Q: What does DFT (r2SCAN) give for YScNb2O8 (P2)?
A: The atomic volume is 12.0 Å3/atom.

Task: estimate the SevenNet-0 (machine-learned potential) result for Y2TaNbO8 (C2).
Answer: atomic volume 12.7 Å3/atom

Task: estimate the DFT (r2SCAN) result for Zr4CuGa (P4/mcc).
Answer: atomic volume 19.8 Å3/atom

Q: What does DFT (r2SCAN) give for anatase-type ZrO2 (I41/amd)?
A: The atomic volume is 14.4 Å3/atom.
In the lab, ZrO2 (P21/c) shows a volume of 11.88 Å³/atom (diffraction).

Task: estimate the PET-MAD-S 1.6 (machine-learned potential) result for ReMoB4 (Cm).
Answer: atomic volume 9.0 Å3/atom

Task: estimate the SevenNet-l3i5 (machine-learned potential) result for Li2ZnGeS4 (C2).
Answer: atomic volume 20.5 Å3/atom
In the lab, Li2ZnGeS4 (Pc) shows a volume of 19.84 Å³/atom (296 K, diffraction).

Q: What does r²SCAN+rVV10 give for GeSiS3 (P21/c)?
A: The atomic volume is 23.2 Å3/atom.

Task: estimate the DFT (r2SCAN) result for Y3AsS2 (P-3m1).
Answer: atomic volume 22.3 Å3/atom

Q: What does EAM (force field) give for Ta3W2Mo (P4/mmm)?
A: The atomic volume is 16.8 Å3/atom.

Task: estimate the DFT (r2SCAN) result for GaInAsSb (P2/m).
Answer: atomic volume 29.3 Å3/atom

Task: estimate the DFT (r2SCAN) result for Hg5S2Se2Te (I-4m2).
Answer: atomic volume 29.3 Å3/atom

Task: estimate the hybrid DFT (HSE06) result for Zr8OsRu (P-1).
Answer: atomic volume 20.7 Å3/atom

Q: What does MACE-MPA-0 (machine-learned potential) give for CuNiV2O7 (Cc)?
A: The atomic volume is 13.9 Å3/atom.

Q: What does DFT (r2SCAN) give for Ag4CdHgBr8 (Amm2)?
A: The atomic volume is 32.0 Å3/atom.

Task: estimate the DFT (r2SCAN) result for Hf2MoO6 (C2/m).
Answer: atomic volume 11.0 Å3/atom

Task: estimate the DFT (r2SCAN) result for Cs2In2As2O (C2/m).
Answer: atomic volume 30.2 Å3/atom

Task: estimate the DFT-PBEsol result for BaSrLaFeO6 (F-43m) (remark: not the ground state).
Answer: atomic volume 14.2 Å3/atom

Q: What does DFT-PBEsol give for MnFe3Co3 (Fmm2)?
A: The atomic volume is 10.8 Å3/atom.

Q: What does DFT (r2SCAN) give for Co6HfGe4 (P-6m2)?
A: The atomic volume is 12.6 Å3/atom.

Task: estimate the PET-OMat-S (machine-learned potential) result for AgCu3Ni2Sn2 (C2/m) (remark: doubtful).
Answer: atomic volume 14.6 Å3/atom

Task: estimate the DFT (r2SCAN) result for Fe2PtPdSiGe (P4mm).
Answer: atomic volume 13.6 Å3/atom

Q: What does DFT-PBEsol give for SrTaNO2 (Ima2)?
A: The atomic volume is 13.0 Å3/atom.

Task: estimate the r²SCAN+SOC result for In3AsS2 (Immm).
Answer: atomic volume 22.5 Å3/atom

Q: What does PET-OMat-S (machine-learned potential) give for Ca2V3O8 (C2/m)?
A: The atomic volume is 12.6 Å3/atom.

Task: estimate the DFT (LDA) result for indium monosulfide (I4/mcm).
Answer: atomic volume 23.1 Å3/atom
Experimentally, InS (Pnnm) has a volume of 23.29 Å³/atom (diffraction).

Task: estimate the PET-OMAD-S (machine-learned potential) result for Zr2Ti2As4TeSe3 (C2).
Answer: atomic volume 19.4 Å3/atom

Task: estimate the DFT-PBEsol result for Sr3Pd7Al2 (R-3m).
Answer: atomic volume 19.0 Å3/atom

Q: What does DFT-PBEsol give for Rb4NiO4 (C2/m)?
A: The atomic volume is 19.5 Å3/atom.

Task: estimate the PET-OMat-S (machine-learned potential) result for Ga8Sb7P (P3m1).
Answer: atomic volume 28.8 Å3/atom

Q: What does MACE-MPA-0 (machine-learned potential) give for TiMnRhCo (F-43m)?
A: The atomic volume is 13.8 Å3/atom.

Q: What does PET-OMat-S (machine-learned potential) give for Ti6MoW3Rh2 (I4mm)?
A: The atomic volume is 15.6 Å3/atom.

Task: estimate the MACE-MPA-0 (machine-learned potential) result for NbCuAl (I4mm).
Answer: atomic volume 14.6 Å3/atom